orthorhombic perovskite BiInO3 (Pna21): calculated and measured properties

### Volume
| source | value | notes |
|---|---|---|
| PET-OMat-S (machine-learned potential) | 14.59 Å³/atom | calculated |
| r2SCAN+rVV10 | 13.93 Å³/atom | calculated |
| HSE06 | 14.18 Å³/atom | calculated |
| PET-MAD-S 1.6 (machine-learned potential) | 14.12 Å³/atom | calculated |
| r2SCANh | 14.05 Å³/atom | calculated |
| r2SCAN+D3(BJ) | 13.95 Å³/atom | calculated |
| PET-OMAD-S (machine-learned potential) | 13.95 Å³/atom | calculated |
| the RPA on the volume (on r2SCAN's orbitals) | 14.03 Å³/atom | calculated |
| HSE06+D3 | 13.65 Å³/atom | calculated |
| r2SCAN+D4 | 13.99 Å³/atom | calculated |
| PBEsol | 13.98 Å³/atom | calculated |
| HSEsol | 13.73 Å³/atom | calculated |
| r²SCAN | 14.15 Å³/atom | calculated |
| SevenNet-l3i5 (machine-learned potential) | 14.59 Å³/atom | calculated |
| experiment | 13.99 Å³/atom | diffraction |